DFT results

Sc7Ge2Te2 (Imm2) was studied in r2SCAN-L (remark: doubtful: it includes the strain energy of another functional's geometry), where its E_f equals -0.8 eV atom⁻¹.
Within PBEsol, B4NPSb2 (R3m) is found to have an E_f of 0.4 eV atom⁻¹.
Zn4HgS3Se2 (Imm2) was studied in PBEsol, where its E_f equals -0.6 eV atom⁻¹.
SnSi6CGe6 (R3m) was studied in MACE-MPA-0 (machine-learned potential), where its E_f equals 0.2 eV atom⁻¹.
Within r²SCAN, Cd3S2Te (Immm) is found to have an E_f of -0.6 eV atom⁻¹.
Mg4Nb2Se9 (P63/m) was studied in r²SCAN, where its E_f equals -1.1 eV atom⁻¹.
Ge2Si (I4/mmm) (starting from the MoSi2-type structure) was studied in r²SCAN, where its E_f equals 0.6 eV atom⁻¹.
NiAu5In2 (Pmm2) was studied in MACE-MPA-0 (machine-learned potential), where its E_f equals -0.1 eV atom⁻¹.
CuCsAs (C2/m) was studied in vdW-DF3-opt2 (remark: doubtful: it includes the strain energy of another functional's geometry), where its E_f equals -0.3 eV atom⁻¹.
Within r2SCAN+SOC, Ba2SrCu3As3 (R32) (R32 order with 42% unlike pairs) is found to have an E_f of -0.9 eV atom⁻¹.
When ScSb (Fm-3m) is measured, the formation enthalpy is -224 kJ/mol (298 K, direct synthesis calorimetry). Within OFR2, ScSb (P63/mmc) is found to have an E_f of -1.1 eV atom⁻¹.
Within MACE-MPA-0 (machine-learned potential), TlRhNbLi (F-43m) is found to have an E_f of -0.2 eV atom⁻¹.
Pd7Ta6 (R-3m) was studied in N12, where its E_f equals -0.1 eV atom⁻¹.
SnOs2Zr (Fm-3m) was studied in PBEsol, where its E_f equals -0.2 eV atom⁻¹.
Within WC, RuTiSi (Pnma) (remark: doubtful: it includes the strain energy of another functional's geometry) is found to have an E_f of -0.8 eV atom⁻¹.
Nb3TiB2Sn2 (P3m1) was studied in PET-OMAD-S (machine-learned potential), where its E_f equals -0.5 eV atom⁻¹.
BiCuTe (C2/c) was studied in BEEF-vdW (remark: doubtful: it includes the strain energy of another functional's geometry), where its E_f equals 0.0 eV atom⁻¹.
Within PBEsol, Rh2UGe2 (Fmmm) is found to have an E_f of -0.5 eV atom⁻¹.
MoTi4C2N3 (R3m) was studied in r²SCAN (remark: doubtful: it includes the strain energy of another functional's geometry), where its E_f equals -1.3 eV atom⁻¹.
Ni3Bi (I4/mmm) was studied in PET-OMat-S (machine-learned potential), where its E_f equals 0.2 eV atom⁻¹.
Within SevenNet-l3i5 (machine-learned potential), Ga5Ti3 (Pmmm) is found to have an E_f of -0.5 eV atom⁻¹.
TiMo2WSe8 (P3m1) was studied in vdW-DF2, where its E_f equals -0.6 eV atom⁻¹.
Nb2WAl (P4/mmm) was studied in RPA@r2SCAN, where its E_f equals -0.1 eV atom⁻¹.
Within N12, Co4Ir4Si3Ge (Pm) (remark: doubtful: it includes the strain energy of another functional's geometry) is found to have an E_f of -0.6 eV atom⁻¹.